Within optB88-vdW, BaSrGe4O6 (Amm2) is found to have a calculated min. direct gap of 1.465 eV.

PbCd2ZnSe4 (Cm) (+1.6% biaxial strain in the (010) plane) was studied in HSE, where its volume equals 30 Å³/atom.

CuInSe2 (No. 166) ((0001)-plane biaxial strain: +3%, cell clamped out of plane) was studied in MACE-MPA-0 (machine-learned potential), where its energy relative to the unstrained structure equals 16.65 meV atom⁻¹ and its mean in-plane normal stress in the tension-positive convention equals 3.993 GPa.

NbMo2Se4Te2 (No. 187) (uniaxial strain ∥ [11-20]: -0.8%) was studied in TM, where its magnetic moment per atom equals 0.1 μB/atom.

Ta2TiSi2C5 (No. 156) (at 10 GPa) was studied in OFR2, where its average DOS within approximately ±0.2 eV of the Fermi level equals 0.353 states/eV per atom.

rutile MgF2 (No. 136) was studied in DD-r2SCANH, where its calculated electronic band gap equals 13.7 eV. Measurements on MgF2 (P42/mnm) find a band gap of 12.0 eV.

Cu2Ge (No. 129) was studied in RPA@r2SCAN, where its formation energy from the elements equals 0.1 eV/atom.

HfZr2CrN4 (No. 5) was studied in r²SCAN, where its magnetic moment per atom equals 0.4 μB/atom.

Within GGA-PBEsol, NpCuPO (No. 129) (uniaxial strain ∥ [001]: +2.4%) is found to have an a of 3.692 Å, a c-axis length of 8.251 Å, a mass per unit volume of 10.26 g/cm³, a nearest-neighbor distance averaged over all atoms of 2.310 Å, a distance from oxygen to the closest atom in its first coordination shell of 2.272 Å and a first-shell O bond distance (max.) of 2.272 Å. Experimentally, unstrained NpCuPO (P4/nmm) has a = 3.773, c = 8.189 Å (100 K, diffraction).

KPrS2 (R-3m) was studied in MACE-MPA-0 (machine-learned potential), where its volume equals 29 Å³/atom. In experiments on it, the volume is 27.77 Å³/atom (302 K, diffraction).

Within GGA-PBEsol, In7PAs4Sb2 (No. 160) (+1.5% (10-10) biaxial strain) is found to have a volume of 30 Å³/atom.

CoNiFe6 (Cmmm) was studied in HSE, where its magnetic moment per atom equals 2.5 μB/atom.